First-principles data

When Ba$_{2}$CoVO$_{6}$ [P$\bar{3}$m1] is calculated with PBE+U, the V/N is 13.8 Å³/atom.
We ran GGA-PBE on AuCd [P63/mmc] and found that its V/N is 23.1 Å³/atom. Measurements on AuCd (Pm-3m) find a volume of 18.30 Å³/atom (diffraction).
When CaCuO$_{2}$ [Cmcm] is calculated with GGA-PBE, the V/N is 13.0 Å³/atom.
We ran GGA-PBE on wurtzite AlAs [P6$_{3}$mc] and found that its V/N is 23.5 Å³/atom. In the lab, AlAs (F-43m) shows a volume of 22.67 Å³/atom (diffraction).
When Sn$_{2}$GeSi [R3m] is calculated with GGA-PBEsol, the V/N is 27.8 Å³/atom.
When Na$_{3}$BiSe$_{3}$ [P2$_{1}$3] is calculated with PET-OMat-S+D3(BJ) (machine-learned potential), the V/N is 24.2 Å³/atom.
We ran GGA-PBE on Pb$_{2}$MnHgO$_{4}$ [P4/mmm] and found that its V/N is 18.2 Å³/atom.
We ran LDA on SnC [P6$_{3}$mc] and found that its V/N is 15.6 Å³/atom.
We ran GGA-PBEsol on ZrWO$_{4}$ [P4/mmm] and found that its V/N is 10.3 Å³/atom.
We ran Stillinger-Weber (force field) on CdZn$_{4}$S$_{5}$ [P3m1] (biaxially strained by -2% in the (0001) plane) and found that its V/N is 20.3 Å³/atom.
When V$_{2}$H [C2/m] (biaxially strained by +3% in the (001) plane) is calculated with PET-OMAD-S (machine-learned potential), the V/N is 9.6 Å³/atom.
We ran PET-OMat-S+D3(BJ) (machine-learned potential) on Ga2Al2BP5 [R3m] (-4.5% uniaxial strain along [11-20]) and found that its V/N is 18.0 Å³/atom.
We ran LDA on AlIn$_{3}$As$_{4}$ [P$\bar{4}$3m] and found that its V/N is 26.1 Å³/atom.
When Fe$_{5}$ZnO$_{8}$ [F$\bar{4}$3m] is calculated with PET-OMat-S (machine-learned potential), the V/N is 11.3 Å³/atom.
When zinc-blende GaP [F-43m] is calculated with PBEsol+D3, the V/N is 20.2 Å³/atom. Experimentally, it has a volume of 20.24 Å³/atom (diffraction).
When AuGa2 [Fm-3m] is calculated with GGA-PBEsol, the V/N is 18.8 Å³/atom. In experiments on it, the volume is 18.57 Å³/atom (diffraction).
We ran GGA-PBE on Pb$_{2}$ScTaS$_{6}$ [Pmna] and found that its V/N is 23.2 Å³/atom.
When ZnIn$_{2}$Se$_{4}$ [I$\bar{4}$] is calculated with PET-OMAD-S (machine-learned potential), the V/N is 26.5 Å³/atom. Experiment gives it a volume of 26.60 Å³/atom (diffraction).
When tetragonal BaTiO$_{3}$ [P4mm] (uniaxially strained by -2% along [100]) is calculated with LDA, the V/N is 12.3 Å³/atom. In experiments on unstrained BaTiO3 (P4mm), the volume is 12.86 Å³/atom (diffraction).
We ran GGA-PBE on Ta3CoGa2C [Fd-3m] and found that its V/N is 13.9 Å³/atom.
We ran GGA-PBE on Ce2Al2GeSi [Imm2] (-2% uniaxial strain along [001]) and found that its V/N is 21.8 Å³/atom.
When Al$_{2}$B$_{2}$N$_{3}$Sb [Amm2] is calculated with PET-OMAD-S (machine-learned potential), the V/N is 14.2 Å³/atom.
When Sn$_{2}$SeTe [R$\bar{3}$m] is calculated with GGA-PBE, the V/N is 30.1 Å³/atom.
We ran PET-MAD-S 1.6 (machine-learned potential) on VW [I4$_{1}$/amd] and found that its V/N is 14.8 Å³/atom.